First-principles data

DFT-PBEsol gives B2Al3P2As3 in Imm2 an electron effective mass of 0.34 m_e.
DFT-PBEsol gives HfZr2WC4 in Cm (uniaxial [001] strain of +1%) a volume of 12 Å³ per atom.
DFT-PBEsol predicts that Al4MgZnS8 in F-43m has a density of 2.958 g/cm^3, a mean nearest-neighbour (NN) spacing of 2.374 angstrom, an a-axis lattice constant of 10.06 angstrom and an Al-site bond length averaged over the 6 nearest neighbours of 2.415 angstrom.
r²SCAN+D3(BJ) predicts that Ca2H2ClBr in P4mm has an electron effective mass of 0.68 m_e.
GFN1-xTB (tight binding) gives Sn5Ge3Si2 in Cm (under biaxial strain of -0.5% in the (001) plane) a volume of 28 Å³ per atom.
DFT-PBE gives CdSe in P63/mmc (remark: doubtful) a mean density of states in a window of roughly ±0.2 eV centred on EF of 0.020 states/eV per atom.
DFT-PBEsol gives Fe2CoPtNi4 in Pmm2 a mean density of states in a window of roughly ±0.2 eV centred on EF of 0.691 states/eV per atom, a spin polarization P close to the Fermi level of -52.17 % and a largest on-site spin moment of 2.877 Bohr magnetons.
r²SCAN+SOC predicts that TaTiIr4 in F-43m has a mean density of states in a window of roughly ±0.2 eV centred on EF of 1.111 states/eV per atom.
SevenNet-l3i5 (machine-learned potential) predicts that Fe4Se3Te in Pmm2 (remark: without LO-TO splitting) has a highest Γ-point phonon frequency of 333 cm^-1.
AM05 gives body-centered cubic Na a mean density of states in a window of roughly ±0.2 eV centred on EF of 0.455 states/eV per atom and a mean Fermi speed of 10.70 10⁵ m/s.
DFT-PBEsol predicts that Sr2PbZrO6 in Fm-3m has an electron effective mass of 0.38 m_e.
rev-vdW-DF2 gives mitrofanovite Pt3Te4 a mean density of states in a window of roughly ±0.2 eV centred on EF of 0.334 states/eV per atom.
DFT (LDA) gives Au5Sb in R32 a volume of 18 Å³ per atom.
DFT (LDA) gives GaAl5P3Sb3 in Cm (uniaxial [010] strain of +2%) an energy relative to the unstrained structure of 2.592 meV atom⁻¹ and a uniaxial normal stress (compression negative) of 1.778 GPa.
rSCAN predicts that In2GaAl2Sb5 in Cm (-4.5% biaxial strain in the (001) plane) has a harmonic average of the effective mass of holes over crystal directions of 0.133 m_e, an energy relative to the unstrained structure of 38.82 meV atom⁻¹ and a mean in-plane stress (negative in compression) of -4.535 GPa.
PBE+D3(BJ) gives WSSe in P-6m2 (under biaxial strain of +1% in the (0001) plane) a calculated minimum direct band gap of 0.837 eV. Experimentally, WSSe (alloy, P63/mmc) has an optical gap of 1.77 eV (1 layer, micro-photoluminescence peak).
PET-MAD-S 1.6 (machine-learned potential) gives Ga6AsSb5 in Cm (under biaxial strain of +1% in the (001) plane) a volume of 28 Å³ per atom.
SevenNet-l3i5 (machine-learned potential) gives Ir2RhCoAl4 in P4/mmm a VRH shear modulus G of 66.21 GPa, an aggregate Young's modulus Y (VRH) of 178.9 GPa, a single-crystal elastic constant C11 of 245.4 GPa, a single-crystal elastic constant C12 of 177.8 GPa, a single-crystal elastic constant C13 of 175.4 GPa and a single-crystal elastic constant C33 of 252.9 GPa.
PET-MAD-S 1.6 (machine-learned potential) gives CuS in P42/mmc (+2% biaxial strain in the (001) plane) a volume of 18 Å³ per atom. Experimentally, unstrained CuS (P63/mmc) has a volume of 17.04 Å³/atom (diffraction).
DFT-PBEsol predicts that Ru4N3 in I4/mmm (remark: doubtful) has a lattice parameter c of 8.817 angstrom.
PET-OMat-S (machine-learned potential) predicts that Pt3NiGe2Si2 in Pm has a VRH shear modulus G of 52.00 GPa, an aggregate Young's modulus Y (VRH) of 139.8 GPa, a Poisson's ratio from the Hill-averaged bulk and shear moduli of 0.344, a polycrystalline longitudinal sound velocity of 4.373 km s⁻¹, a transverse sound velocity vt of the polycrystalline aggregate of 2.132 km s⁻¹ and a ΘD (elastic) of 287.0 K.
LAK predicts that TiRuO3 in R3c (remark: doubtful: it includes the strain energy of another functional's geometry) has a ΔEf of -2.3 eV atom⁻¹.
DFT-PBEsol predicts that α-CsSnI3 (remark: doubtful: the gap is so narrow that the bands may be crossed or inverted) has a calculated minimum direct band gap of 0.124 eV.
RPBE gives cubic ScN a polycrystalline longitudinal sound velocity of 9.688 km s⁻¹, a transverse sound velocity vt of the polycrystalline aggregate of 6.017 km s⁻¹ and a ΘD (elastic) of 869.9 K. Experiment gives it a Debye temperature of 721 K.